Formula  Symmetry  System  Theory  Remark  net magnetic moment μ [μ_B/atom]  experiment
CuFeBr2I2  P1, no. 1  -1% biaxial strain in the (010) plane  PBEsol+SOC  -  0.00  -
TiAg  Pm-3m, no. 221  -  HSE06  -  0.68  -
Hf4CrN4  I4/m, no. 87  -  HSE06  -  0.20  -
Na2AuCoO4  Pm  at 8 GPa  DD-r2SCANH  -  0.00  -
MnCr6Al6  Immm, no. 71  on the lattice of MnCr6Ga6  WC  doubtful  0.28  -
Gd6CoTe2  P-62m, no. 189  -3% uniaxial strain along [0001], other dimensions held  PBEsol  -  4.94  -
L12 FePt3  -  at 5 GPa  PBEsol  not the ground state  1.07  Fe0.25Pt0.75 (alloy, Fm-3m) at ambient pressure: saturation moment per atom = 0.94 μB (4.2 K, magnetization)
Ba2RhZnSe6  Fm-3m, no. 225  -  PBEsol  -  0.18  -
Nb3WFe2  P4/mmm  spins alternating (100) planes  r²SCAN  -  0.00  -
Hf2VS2Se4  P-3m1, no. 164  -0.8% uniaxial strain along [0001]  rVV10  -  0.12  -
VBAsO  P4/nmm, no. 129  -  PBEsol  -  0.66  -
Rh3Ga  Fm-3m, no. 225  -  r2SCAN+SOC  -  0.53  -
VMnIrNi  Pmmm  on the lattice of VMnIrRh  r2SCAN+rVV10  doubtful  0.64  -
Ce2CN2O2  P-3m1  on the lattice of Yb2CN2O2  PBEsol+SOC  -  0.27  -
Zr6TiV3Ag2  Cmcm, no. 63  -  PBEsol  not the ground state; doubtful: the run may have ended in a false, metastable or unconverged electronic or spin state  0.00  -
wolframite-type NiWO4  -  -  B1WC  -  0.33  -
CsMoBr6  R-3m  -  MS0  -  0.12  -
Co2PtNi  Pmma  -  rMS-RPBEl  -  1.19  -
HfZrMoTiO8  P222, no. 16  -0.8% uniaxial strain along [010]  PBEsol  -  0.17  -
MgTi2O4  Fd-3m  -  BEEF-vdW  -  0.25  -
Ti4CoCu  P4/mmm, no. 123  -  PBEsol  -  0.04  -
FeS  P-6m2, no. 187  -  LDA  not the ground state  0.89  -
CoRh6Ni  I4/mmm, no. 139  on the lattice of CoRh6Pt  r²SCAN  doubtful  0.35  -
Sr4CrFeO6  C2/m  -0.8% uniaxial strain along [001]  HSE06  -  0.17  -
D88 Mn5Ge3  -  -  LDA  -  1.44  saturation moment per atom = 1.56 μB (Mn5Si3 type)
Mn2IrCo2PdAl2  P-4m2, no. 115  -  PBEsol  -  1.12  -
VHfS4  I-4, no. 82  spins alternating (110) planes  HSE06  -  0.00  -
Fe4NiGa5  P4/mmm, no. 123  -  rev-vdW-DF2  -  0.19  -
MnCo2Ge  Fm-3m, no. 225  +3% biaxial strain in the (001) plane, other dimensions held  PBEsol+SOC  -  1.25  unstrained MnCo2Ge (L2_1, Fm-3m): saturation moment per atom = 1.21 μB
Rh2MnSe6  C2/m, no. 12  -  r²SCAN  -  0.27  -
TaFe4Au  F-43m, no. 216  -  HSE06  -  1.67  -
FeCdGe2As4  I-4  -  r²SCAN  -  0.49  -